First-principles data

We ran HSE06 hybrid DFT on mercury on the aluminum site in delafossite silver aluminate [R-3m] (1-in-7 replacement) and found that its computed widest gap near the Fermi level is 2.021 eV, its computed gap between filled and empty levels is 0.000 eV, its net spin moment of the cell is 1 μB and its largest spin moment on one atom is 0.127 μB. When undoped AgAlO2 (3-layer polytype, R-3m) is measured, the band gap is 3.2 eV (powder, diffuse reflectance).
When manganese on the cobalt site (site 1 of 2) in tavorite-type CoLiSO4F (1-in-4 replacement) is calculated with AM05 (remark: doubtful), the computed widest gap near the Fermi level is 0.742 eV.
When tetragonal AuPd9Mg2 [P4/mmm] is calculated with DFT (PBEsol), the density of states within about 0.4 eV of the Fermi level is 0.852 states/eV per atom.
When monoclinic Pd8SbTe2 [C2/m] is calculated with PET-OMat-S (machine-learned potential) (remark: without LO-TO splitting), the top optical phonon is 181 cm⁻¹.
We ran HSE06 hybrid DFT on hexagonal AlCuLu [P-62m] and found that its computed band gap is 0.00 eV.
We ran r2SCAN+D3(BJ)-ATM on Sb substituting for Hg in Ag2HgSiS4 [Pmn21] (1 in 4) and found that its net spin moment of the cell is 1 μB and its largest spin moment on one atom is 0.288 μB.
When Heusler InAg2Y(1 1 0) surface (9.7 Å thick) is calculated with MS-PBEl (remark: doubtful: it includes the strain energy of another functional's geometry), the surface energy is 1.04 J/m².
We ran PET-OMat-S (machine-learned potential) on the (0001) surface of V3Se4 [P63/m] (8.3 Å film) and found that its surface energy is 0.65 J/m².
We ran r2SCAN meta-GGA on a neutral yttrium vacancy defect in tetragonal Ga4InRhY [P4/mmm] (28 atoms per supercell) and found that its density of states within about 0.4 eV of the Fermi level is 0.317 states/eV per atom.
We ran DFT (PBEsol) on Pb substituting for Nb (5-fold site) in γ-Nb4N3 [I4/mmm] (5% Pb) and found that its lattice constant a is 4.401 Å, its lattice constant c is 8.599 Å, its mean distance from the doped site to its 5 nearest neighbours is 2.473 Å and its change in volume per atom is 1.985 %.
When a neutral lanthanum vacancy defect in monoclinic MoLa2O6 [P2_1/c] (36 atoms per supercell) is calculated with HSE06 hybrid DFT, the computed widest gap near the Fermi level is 2.609 eV, the computed gap between filled and empty levels is 2.609 eV, the net spin moment of the cell is 3 μB and the largest spin moment on one atom is 0.900 μB. As measured, undoped MoLa2O6 (I-42m) has a band gap of 3.65 eV (powder, absorption edge from reflection spectrum).
We ran SevenNet-l3i5 (machine-learned potential) on orthorhombic CuAgF3(1 0 0) surface [Pnma] (5.5 Å thick) and found that its surface energy is 0.15 J/m².
When platinum on the gold site in monoclinic Zn5AuSr2 [P2_1/m] (1-in-4 replacement) is calculated with HSE06 hybrid DFT (remark: doubtful: it includes the strain energy of another functional's geometry), the substitution energy is -0.45 eV.
We ran DFT-LDA on Ag substituting for Rh (next to 1 Co and 6 La) in La6Rh2CoPt [R3] (1 in 8) and found that its density of states within about 0.4 eV of the Fermi level is 0.796 states/eV per atom.
When a (001) slab of CuAu2 (~11 Å thick, outermost Au replaced by Ag) is calculated with HISS, the work function is 4.20 eV.
When monoclinic GaNi3Mn(0 0 1) surface [C2/c] (8.2 Å thick) is calculated with DFT (PBEsol), the net moment is 0.78 μB per atom.
We ran HISS+SOC on the (0 0 1) facet of triclinic LiCdBO3 (lithium cadmium borate) [P-1] (5.5 Å thick) and found that its computed smallest direct gap is 5.810 eV.
When neutral antisite aluminum on the manganese sublattice in tetragonal AlGa4Mn [I4/mcm] (24 atoms per supercell) is calculated with r2SCAN meta-GGA, the density of states within about 0.4 eV of the Fermi level is 0.382 states/eV per atom, the spin polarisation near the Fermi level is -31.35 %, the net spin moment of the cell is 5.532 μB and the largest spin moment on one atom is 2.347 μB.
When orthorhombic Zn4HgS3Se2(1 0 0) surface [Imm2] (7.9 Å thick) is calculated with HSE06 hybrid DFT, the electron affinity is 3.84 eV.
When tetragonal Y5GeTe4(0 0 1) surface [I4/m] (12.0 Å thick) is calculated with HSEsol (remark: doubtful: it includes the strain energy of another functional's geometry), the surface energy is 0.55 J/m².
When monoclinic GaAl5In2B2P10 [Cm] is calculated with HSE06 hybrid DFT (remark: doubtful: it includes the strain energy of another functional's geometry), the energy of mixing from InGa3BP5 and InAl3BP5 in the R3m structure is 0.190 meV/atom.
When lead on the aluminum site (site 1 of 6) in trigonal Al6Cu3Ru [P3m1] (1-in-18 replacement) is calculated with DFT-LDA (remark: doubtful: it includes the strain energy of another functional's geometry), the substitution energy is 1.81 eV.
We ran DFT (PBEsol) on a (001) slab of NbTaSc2Ge2 (~15 Å thick, outermost Sc replaced by Ti) and found that its mean distance to the nearest neighbour is 2.759 Å, its height between the outermost atoms is 11.79 Å and its distance from a replaced site to the nearest atom of the rest of the film is 2.750 Å.
When monoclinic BiAlCa2O6(0 1 0) surface [P2_1/c] (5.6 Å thick) is calculated with TM (remark: doubtful: it includes the strain energy of another functional's geometry), the surface energy is 1.32 J/m².